First-principles data

Ru5Al6 in Immm, no. 71
functional: DFT (r2SCAN)
energy of formation: -0.63 eV per atom

LaY2Lu3O9 in Cm
functional: DFT-LDA
remark: doubtful: it includes the strain energy of another functional's geometry
energy of formation: -3.81 eV per atom

Hf4Ni4BiSb3 in Fmm2, no. 42
functional: MACE-MPA-0 (machine-learned potential)
remark: doubtful: it includes the strain energy of another functional's geometry
energy of formation: -0.44 eV per atom

CuInOTe in P4/nmm, no. 129
functional: DFT-LDA
remark: doubtful: it includes the strain energy of another functional's geometry
energy of formation: -0.71 eV per atom

Zn2Sn2Se3Te in P4mm
functional: hybrid DFT (HSE06)
remark: doubtful: it includes the strain energy of another functional's geometry
energy of formation: -0.37 eV per atom

Fe2Te in C2/m
functional: DFT (PBEsol)
energy of formation: 0.06 eV per atom

ZrWGe in I4/mmm, no. 139
functional: DFT (PBEsol)
energy of formation: -0.53 eV per atom

Ru12Al2Ga in I4/m
functional: TM
remark: doubtful: it includes the strain energy of another functional's geometry
energy of formation: -0.05 eV per atom

Ba2SnTe5 in Cm, no. 8
functional: DFT (PBEsol)
energy of formation: -0.89 eV per atom

Ba3As2Sb in P-62m, no. 189
functional: PBEsol+D3
remark: doubtful: it includes the strain energy of another functional's geometry
energy of formation: -1.00 eV per atom

Mo3GaC2 in P6_3/mmc, no. 194
functional: PET-OMat-S (machine-learned potential)
energy of formation: -0.08 eV per atom

KHgNO3Cl2 in P63/mmc
functional: DFT (PBEsol)
energy of formation: -0.92 eV per atom

GeBi6Te10 in R-3m
functional: PET-MAD-S 1.6+D3(BJ) (machine-learned potential)
energy of formation: -0.26 eV per atom
experiment: formation enthalpy -312.8 kJ/mol (powder, 298 K, EMF of concentration cells)

BeCu2GeSe4 in I-4, no. 82
functional: PET-OMAD-S+D3(BJ) (machine-learned potential)
energy of formation: -0.32 eV per atom

Sc5CoGa4 in P4/mmm
functional: DFT (PBEsol)
energy of formation: -0.60 eV per atom

Mg4Zn2S3Te3 in P3m1, no. 156
functional: AM05
remark: doubtful: it includes the strain energy of another functional's geometry
energy of formation: -0.83 eV per atom

ZnGeN2 in R-3m, no. 166
functional: RPA@r²SCAN
energy of formation: 0.68 eV per atom

FeCo2Ni2 in R3m
functional: DFT-LDA
remark: doubtful: it includes the strain energy of another functional's geometry
energy of formation: 0.04 eV per atom

SrRh2O6 in P-31m
functional: DFT (r2SCAN)
remark: doubtful
energy of formation: -1.32 eV per atom

IrFe8 in I4/mmm
functional: hybrid DFT (HSE06)
remark: doubtful: it relaxed to a cell whose proportions differ from the given one's by over 8%
energy of formation: -0.09 eV per atom

Ti2MnAu2CoAl2 in P-4m2, no. 115
functional: DFT (r2SCAN)
remark: doubtful: it includes the strain energy of another functional's geometry
energy of formation: -0.34 eV per atom

Cu5Ge in C2/m, no. 12
functional: PET-MAD-S 1.6 (machine-learned potential)
energy of formation: 0.03 eV per atom

Sc4Se in Cmce
functional: SevenNet-0 (machine-learned potential)
energy of formation: -0.62 eV per atom

WCo4Al3 in I4/mmm
functional: r²SCAN+rVV10
energy of formation: -0.41 eV per atom